Computed values

formula  space group  system  method  remark  V/N [A^3/atom]  measured
ordered PbS0.5Se0.25Te0.25  Pm, No. 6  -  LDA  -  27.9  -
In2AlGaO6  R3  -  MACE-MPA-0 (machine-learned potential)  -  11.0  -
ordered Ta0.5Nb0.5Co3  P-6m2, No. 187  (0001) plane strained biaxially by -2.4%  PET-MAD-S 1.6 (machine-learned potential)  -  11.3  -
CdZrCSe  P3m1  +2% uniaxial strain along [0001]  LDA  -  21.5  -
CoNiPt6Si8  Cm, No. 8  (001) plane strained biaxially by +2%  PBE  -  14.9  -
AgCu2Pd  P4/mmm, No. 123  -  PBEsol  -  13.5  -
NbO2  C2/m  +1.5% biaxial strain in the (001) plane  PBE  -  14.0  unstrained NbO2 (I41/a): volume = 11.59 Å³/atom (diffraction)
CoPdNi2Si8  Cm  +1.6% biaxial strain in the (010) plane  PBEsol  -  13.7  -
Sb2AlAs3  P3m1  -  PBE  -  32.5  -
GaAl3P4  Pmm2  -  MACE-MPA-0 (machine-learned potential)  doubtful: it relaxed to a cell whose proportions differ from the given one's by over 8%  19.6  -
Rh2CdSn  Fm-3m  at 7.5 GPa  PBE  -  16.1  -
baddeleyite-type titanium dioxide  -  -  CHGNet 0.3.0 (machine-learned potential)  -  10.2  volume = 8.68 Å³/atom (diffraction)
Ge2PdPt3Si2  Pm, No. 6  (010) plane strained biaxially by -0.75%  PET-MAD-S 1.6 (machine-learned potential)  -  15.6  -
Lu3N4Zr  Pm-3m, No. 221  -  PET-OMAD-S (machine-learned potential)  -  12.4  -
coloradoite (mercury telluride)  -  under an applied pressure of 2 GPa  PBE+D3  -  34.1  HgTe (F-43m) at ambient pressure: volume = 33.70 Å³/atom (diffraction)
CdZnS2  F-43m  -  MACE-MPA-0 (machine-learned potential)  -  23.1  -
Hf3SiO8  Immm  -1.6% uniaxial strain along [010]  PBE  -  11.3  -
TaSiC2  P63mc  -  PET-OMat-S (machine-learned potential)  -  12.4  -
low quartz (silica)  -  -  vdW-DF-cx  -  11.8  volume = 12.55 Å³/atom (diffraction)
ordered Sn0.5Ge0.5C  Cm, No. 8  (001) plane strained biaxially by +1%  PBEsol  -  14.0  -
Al2CdSe2Te2  C2, No. 5  (001) plane strained biaxially by -1.5%  SevenNet-0 (machine-learned potential)  -  29.2  -
ordered Hf0.25Zr0.75O2  Amm2, No. 38  (001) plane strained biaxially by -1%  PET-MAD-S 1.6+D3(BJ) (machine-learned potential)  -  11.0  -
HfZrN2F2  P-4m2  +2% uniaxial strain along [110]  PBEsol  -  11.4  -
chalcopyrite CuInSe2  I-42d  at 1 GPa  PBE  -  25.0  CuInSe2 (I-42d) at ambient pressure: volume = 24.29 Å³/atom (diffraction)
B5CHf2Zr4  P3m1, No. 156  -  SevenNet-0 (machine-learned potential)  -  14.2  -
antimony arsenide  C2, No. 5  -  MACE-MPA-0 (machine-learned potential)  doubtful: it relaxed to a cell whose proportions differ from the given one's by over 8%  27.8  SbAs (R-3m): volume = 25.35 Å³/atom (diffraction)
ordered W0.5Mo0.5SSe  P-6m2, No. 187  -  PET-OMat-S+D3(BJ) (machine-learned potential)  -  18.6  -
Al2BInN4  Cm, No. 8  -  PBE  -  10.6  -
W2MoReTe8  Pm  -1.6% uniaxial strain along [100]  PBE+D3(BJ)  -  24.4  -
ordered Sb2S1.5Te1.5  C2/m, No. 12  uniaxially strained by -2.4% along [001]  PBE+D3(BJ)  -  28.0  -
In2AlSb3  P3m1  -  PBEsol  -  32.8  -
BCSiV  R3m, No. 160  -  PBE+D3(BJ)  -  9.0  -